## Mn2CSb (#194)
r2SCAN results
D_calc: 7.360 g/cm3
average nearest-neighbour interatomic distance: 2.256 Å
lattice parameter along the a axis: 3.145 Å
unit cell dimension c: 12.84 Å
⟨dNN⟩ (Mn site, 3-fold coordination): 2.034 Å

## MoTiCN (#157), at the lattice parameters of HfMoCN
TASK results
average DOS within approximately ±0.4 eV of the Fermi level: 0.447 states/eV per atom

## LaScCN2O2 (P3m1)
r2SCAN results
remark: doubtful
electron effective mass: 1.59 m_e

## TaTiGe2As2 (#99)
PBEsol results
volume: 16.4 A^3/atom

## palladium trifluoride (#167)
r2SCAN results
volume: 13.2 A^3/atom
experimental value: volume 12.78 Å³/atom (diffraction)

## Tl2Li2STe3 (#5)
PBEsol results
computed lowest direct band-gap energy E_dir: 0.599 eV

## InAl4P3As2 (I-4m2)
HSE06 results
computed VBM–CBM gap: 1.88 eV

## SnHgCu2Se2Te2 (#42), uniaxially strained by -0.5% along [010]
SevenNet-0 (machine-learned potential) results
volume: 28.4 A^3/atom

## ZnMgCa4P2As2 (#8)
r²SCAN+D3(BJ) results
remark: doubtful: it includes the strain energy of another functional's geometry
formation energy per atom: -1.23 eV per atom

## TiTeS (#8)
LDA results
remark: doubtful: it includes the strain energy of another functional's geometry
energy relative to the composition-weighted average of TiTe2 and TiS2 in their R3m forms: -31.08 meV per atom

## Ga3BN4 (Cm)
HSE06 results
computed VBM–CBM gap: 3.63 eV

## PbMg2SiSb4 (#82)
HISS results
electron effective mass: 0.28 m_e